First-principles data

1. rhombohedral cobalt metatitanate (CoTiO3) in R-3, no. 148: HSE06+D3 (remark: D3 may have made this false; without LO-TO splitting) highest Γ-point phonon frequency 728 1/cm [measured: highest zone-centre phonon 693 cm⁻¹ (ilmenite, single crystal, 300 K, polarized Raman scattering)]
2. cubic SnIrMn in F-43m, no. 216: DFT-PBE volume per atom 19.3 Å³/atom [measured: volume 19.69 Å³/atom (diffraction)]
3. B27 titanium monosilicide: AM05 unit-cell edge length a 6.439 Å, lattice parameter b 3.617 Å, cell parameter along the c axis 4.962 Å [measured: a = 6.55, b = 3.64, c = 4.99 Å (published cell of synthetic TiSi, on the paper's own axes)]
4. zinc-blende beryllium telluride: r2SCAN+D3 elastic stiffness c33 104 GPa, elastic stiffness c44 54.1 GPa, elastic stiffness c66 54.1 GPa
5. orthorhombic GaYBa2Te5 in Cmc2_1, no. 36: rVV10 volume per atom 36.5 Å³/atom [measured: volume 34.73 Å³/atom (153 K, diffraction)]
6. Cs2MgSn3Se8 in P212121: rVV10 unit-cell edge length a 7.988 Å, lattice parameter b 12.654 Å, cell parameter along the c axis 18.727 Å [measured: a = 7.905, b = 12.766, c = 18.474 Å (293 K, diffraction, on the paper's own axes)]
7. NaLuS2 in R-3m, on the r2SCAN structure: LC-ωPBE calculated bandgap energy 8.07 eV
8. fcc copper: BLYP volume per atom 12.7 Å³/atom [measured: volume 11.81 Å³/atom (diffraction)]
9. BaTi4O9 in Pmmn: DFT-HSE06 calculated bandgap energy 4.49 eV [measured: band gap 3.7 eV]
10. K2NiF4-type SRO214: DFT-PBE volume per atom 13.8 Å³/atom [measured: volume 13.75 Å³/atom (diffraction)]
11. ScAg2 in I4/mmm: r2SCAN+D3 ΔEf -0.30 eV/atom
12. monoclinic cobalt diphosphide (CoP2) in P2_1/c, no. 14: OFR2 volume per atom 12.9 Å³/atom